Simulation summary

GFN1-xTB (tight binding) run on trigonal SnSi3C4 in P3m1 finished: Voigt–Reuss–Hill shear modulus = 118.8 GPa, Hill Young's modulus E_H = 297.1 GPa, elastic stiffness coefficient c11 = 394.9 GPa, elastic stiffness coefficient c12 = 128.7 GPa, elastic stiffness coefficient c13 = 80.73 GPa
MACE-MPA-0 (machine-learned potential) run on monoclinic Co2NiSn2S2 in C2/m finished: Voigt–Reuss–Hill shear modulus = 53.61 GPa, Hill Young's modulus E_H = 136.0 GPa
PET-OMat-S (machine-learned potential) run on monoclinic Pt3Zn3Ga2 in Pm finished: Voigt–Reuss–Hill shear modulus = 27.87 GPa, Hill Young's modulus E_H = 77.70 GPa
SevenNet-l3i5 (machine-learned potential) run on hexagonal MoNbN2 in P-6m2 finished: Voigt–Reuss–Hill shear modulus = 84.11 GPa, Hill Young's modulus E_H = 232.0 GPa, elastic stiffness coefficient c11 = 392.0 GPa, elastic stiffness coefficient c12 = 281.1 GPa, elastic stiffness coefficient c13 = 242.6 GPa, elastic stiffness coefficient c33 = 605.2 GPa
PET-OMat-S (machine-learned potential) run on NiCuAl3 in P3m1 finished: Voigt–Reuss–Hill shear modulus = 78.19 GPa, Hill Young's modulus E_H = 192.6 GPa, elastic stiffness coefficient c11 = 220.9 GPa, elastic stiffness coefficient c12 = 77.07 GPa, elastic stiffness coefficient c13 = 51.94 GPa, elastic stiffness coefficient c33 = 273.5 GPa
PET-MAD-S 1.6 (machine-learned potential) run on trigonal CdZn3Se4 in P3m1 finished: Voigt–Reuss–Hill shear modulus = 24.29 GPa, Hill Young's modulus E_H = 63.73 GPa, elastic stiffness coefficient c11 = 88.97 GPa, elastic stiffness coefficient c12 = 40.84 GPa, elastic stiffness coefficient c13 = 34.51 GPa, elastic stiffness coefficient c33 = 111.5 GPa
DFT (PBE) run on erniggliite (Tl2As2SnS6) finished: Voigt–Reuss–Hill shear modulus = 11.71 GPa, Hill Young's modulus E_H = 30.17 GPa, elastic stiffness coefficient c11 = 67.10 GPa, elastic stiffness coefficient c12 = 31.38 GPa, elastic stiffness coefficient c13 = 10.02 GPa
DFT (PBEsol) run on cubic CaSnO3 in Pm-3m, in the unit cell of PbSnO3 finished: Voigt–Reuss–Hill shear modulus = 79.98 GPa, Hill Young's modulus E_H = 200.2 GPa, elastic stiffness coefficient c11 = 269.3 GPa, elastic stiffness coefficient c12 = 67.09 GPa, elastic stiffness coefficient c44 = 68.35 GPa [measured: unstrained CaSnO3 (Pnma): shear modulus 88 GPa (powder, ultrasonic interferometry)]